Calculated properties

SevenNet-0 (machine-learned potential) predicts that Li2NbSbO6 (space group R3) (ordered, space group R3, 100% unlike pairs) has an energy measured from that of the R3 ordering with an unlike-pair fraction of 46% of -33.03 meV atom⁻¹.
DFT-r2SCAN predicts that Ga2PAs (space group P3m1) has a theoretical smallest valence-to-conduction band gap at the same k-point of 1.153 eV. In the lab, GaP0.5As0.5 (alloy, F-43m) shows a smallest direct gap of 2.04 eV (polycrystal, 1e+17 carriers per cm³, 300 K, electroreflectance).
MACE-MPA-0+D3(BJ) (machine-learned potential) gives Pd3Nb2Se8 (space group Pbam) a V/N of 22.0 Å³ per atom.
DFT-PBE predicts that Cd5HgS3Se3 (space group Cm) (+2% (001) biaxial strain) has a total energy per atom referenced to zero strain of 4.232 meV atom⁻¹ and an average in-plane normal stress (+ tensile, − compressive) of 1.174 GPa.
DFT-PBEsol gives Zr3TiPt4Si4 (space group Pm) (-1% (001) biaxial strain) a total energy per atom referenced to zero strain of 3.669 meV atom⁻¹ and an average in-plane normal stress (+ tensile, − compressive) of -3.782 GPa.
DFT-r2SCAN gives NbWMo (space group P3m1) (at 6 GPa) a V/N of 16.1 Å³ per atom.
DFT-PBE gives TaNbC2 (space group R-3m) (-1.5% biaxial strain in the (0001) plane, other dimensions held) a density of states N(E) averaged over approximately E_F ± 0.2 eV of 0.316 states/eV per atom and an average Fermi velocity of 7.888 10⁵ m/s.
DFT (LDA) gives La4Y2O9 (space group C2/m) (-0.8% (001) biaxial strain) a V/N of 14.8 Å³ per atom.
MACE-MPA-0 (machine-learned potential) gives B2 ScRu a V/N of 16.6 Å³ per atom. In experiments on it, the volume is 16.43 Å³/atom (diffraction).
DFT-PBEsol predicts that VSnS4 (space group Cmmm) has a net magnetic moment μ of 0.17 Bohr magnetons per atom.
DFT-PBE gives ScBiO3 (space group R3c) a theoretical electronic band gap of 2.97 eV.
DFT-r2SCAN predicts that Ti4Nb2CN5 (space group P-3m1) has a calculated density of 6.327 g/cm³, a mean NN distance of 2.142 Å, a lattice constant a of 2.972 Å, a lattice parameter c of 15.76 Å and an average of the 6 shortest interatomic distances from the Ti site of 2.153 Å.
HSE06@PBE predicts that a freestanding sheet of MoW3S2Se6 (+3% in-plane biaxial strain) has a theoretical electronic band gap of 1.62 eV.
DFT-r2SCAN gives IrCu2Al3 (space group Fmm2) (at 3 GPa) a density of states N(E) averaged over approximately E_F ± 0.2 eV of 0.298 states/eV per atom.
DFT-PBE gives corundum-type V2O3 (space group R-3c) (spins ferromagnetic) a V/N of 9.8 Å³ per atom. Experiment gives V2O3 (R-3c) a volume of 9.86 Å³/atom (diffraction).
DFT-PBE predicts that YGaN2 (space group P3m1) ((0001) in-plane biaxial strain of +2.4%, no out-of-plane cell relaxation) (remark: doubtful: it includes the strain energy of another functional's geometry) has a total energy per atom referenced to zero strain of -5.324 meV atom⁻¹.